At the GGA-PBE level, Ta2NbW3 (Cmmm) (+2% biaxial strain in the (001) plane) shows a density of states within about 0.2 eV of the Fermi level of 0.719 states/eV per atom.

According to GGA-PBEsol, beta-HGaO2 (+2% biaxial (001) strain at constant perpendicular cell length) has a calculated smallest direct gap of 2.939 eV. In experiments on HGaO2 (Pnma), the band gap is 4.9 eV (nanostructure, UV-vis absorption).

According to r2SCAN+D3(BJ), SiH (P-3m1) (-3% biaxial (0001) strain at constant perpendicular cell length) (remark: without LO-TO splitting) has a top optical phonon of 2220 cm⁻¹.

At the HSE06@PBE level, α-tin monosulfide (remark: doubtful) shows a calculated band gap of 1.24 eV. As measured, it has a band gap of 1.1 eV (herzenbergite, indirect).

According to GGA-PBE, Mg3Y2P4 (P-43m) has a hole mass (harmonic mean over directions) of 0.571 m_e.

At the GGA-PBE level, MnZrO3 (R-3) (remark: doubtful) shows a hole mass (harmonic mean over directions) of 3.584 m_e.

According to GGA-PBEsol, the Zr-W-Mo compound ZrWMo (Imma) ((001) in-plane biaxial strain of -0.5%) has a volume of 17.9 Å³ per atom.

According to HSE06@PBE, rutile tin dioxide (+3.6% biaxial (001) strain at constant perpendicular cell length) has a calculated band gap of 2.07 eV. Measurements on unstrained SnO2 (rutile, P42/mnm) find a band gap of 3.8 eV (powder, UV-vis-NIR diffuse reflectance).

According to CHGNet 0.3.0 (machine-learned potential), indium gallium nitride (In3GaN4) (Cm) ((001) in-plane biaxial strain of +1.2%) has a volume of 15.0 Å³ per atom.

According to GGA-PBE, PdNiSi2 (Pmc21) (-2% biaxial strain in the (100) plane) has a volume of 13.4 Å³ per atom.

According to GGA-PBEsol, InPS4 (I-4) ((100) in-plane biaxial strain of -0.75%) has a lowest optical phonon at the zone centre (negative if imaginary) of 79.79 cm⁻¹, a mean electronic relative permittivity of 6.069 and a long-wavelength refractive index (mean over directions) of 2.464. As measured, unstrained InPS4 (I-4) has a refractive index of 2.4518 (at 577 nm, along c).

According to rev-vdW-DF2, Cu2SSe (P4mm) has a bulk modulus of 37 GPa.

At the HSE06@PBE level, PbNb2O6 (lead metaniobate) (R3) shows a calculated band gap of 4.55 eV.

At the RPBE level, CaSO4 (calcium sulfate) (F-43m) ([111] axis strained uniaxially by -1%) shows a calculated band gap of 4.77 eV.

According to GGA-PBE, Mg2CdZnO4 (Pm) (+1.6% biaxial strain in the (001) plane) has a lattice constant a of 5.476 Å, a lattice constant b of 3.414 Å, a lattice constant c of 5.797 Å, a density of 4.449 g/cm³, a mean distance to the nearest neighbour of 2.022 Å and a shortest distance from Zn to its first shell of neighbours of 1.995 Å.

According to GGA-PBE, the Co-Pd-Fe compound CoPd2Fe (P4/mmm) has a density of 10.01 g/cm³, a mean distance to the nearest neighbour of 2.677 Å, a lattice constant a of 3.792 Å, a lattice constant c of 3.779 Å and a mean distance from the Pd site to its 12 nearest neighbours of 2.678 Å.

According to GGA-PBEsol, Cd5SeTe4 (R3m) (-3.6% biaxial (0001) strain at constant perpendicular cell length) has a hole mass (harmonic mean over directions) of 0.134 m_e, an energy relative to the unstrained cell of 30.24 meV/atom and a mean in-plane stress, positive in tension of -4.182 GPa.

According to HSE06@PBE, a 2D form of GaSe (gallium selenide) (+1.6% in-plane biaxial strain) has a calculated band gap of 2.56 eV.

At the AM05 level, rock-salt hafnium carbide (Fm-3m) ([001] axis strained uniaxially by +0.5%) shows a volume of 12.3 Å³ per atom.

According to GGA-PBEsol, CaF2 (calcium fluoride) (Pmc2_1) has a calculated smallest direct gap of 6.722 eV. As measured, CaF2 (fluorite, Fm-3m) has a smallest direct gap of 11.7 eV (single crystal, Γ15-Γ1 interband transition, above exciton peak, reflection spectra).

At the GGA-PBEsol level, manganese indium aluminum boride (Mn4InAlB4) (Cmmm) (remark: doubtful: it relaxed to a cell whose proportions differ from the given one's by over 8%) shows a density of states within about 0.2 eV of the Fermi level of 0.692 states/eV per atom, a spin polarisation near the Fermi level of 13.46 % and a largest spin moment on one atom of 0.277 μB.

According to HSE06 hybrid DFT, scheelite-type silver pertechnetate (+3% strain along the [001] axis, no transverse cell relaxation) has a calculated smallest direct gap of 3.093 eV.

At the PBE+D3(BJ) level, zinc tin oxide (ZnSn3O4) (I4mm) ([001] axis strained uniaxially by -1%) (remark: without LO-TO splitting) shows a top optical phonon of 549 cm⁻¹.

According to GW (G₀W₀@PBE), InGa2AlO6 (R3) (+3% uniaxial strain along [0001]) has a calculated smallest direct gap of 4.340 eV.

At the AM05 level, Pt3Au (Pm-3m) (on the lattice of Fe3Au) (remark: doubtful) shows a density of states within about 0.2 eV of the Fermi level of 0.872 states/eV per atom.

At the GGA-PBEsol level, InSc4BAs6 (P3m1) shows a mean electron mass of 0.74 electron masses.

According to GGA-PBEsol, TiSc4N4P (Cm) ((100) in-plane biaxial strain of -4.5%) has a longest distance from Sc to its first shell of neighbours of 2.440 Å and a strain normal to the (100) plane of 2.314 %.

According to GGA-PBE, GeSnO3 (Amm2) has a calculated band gap of 1.00 eV.

According to PET-MAD-S 1.6 (machine-learned potential), Pd2SeTe (P-6m2) ((0001) in-plane biaxial strain of +1%) (remark: without LO-TO splitting) has a top optical phonon of 173 cm⁻¹.

At the GGA-PBEsol level, hafnium tin oxide (HfSn3O8) (Cm) shows an energy of formation of -2.07 eV per atom.

According to HSE06@PBE, Ag5PS4Cl2 (Amm2) (+1.6% biaxial (010) strain at constant perpendicular cell length) has a calculated smallest direct gap of 2.806 eV.

At the r2SCAN meta-GGA level, LaAsO4 (lanthanum arsenate) (I4_1/amd) (remark: without LO-TO splitting) shows a top optical phonon of 854 cm⁻¹.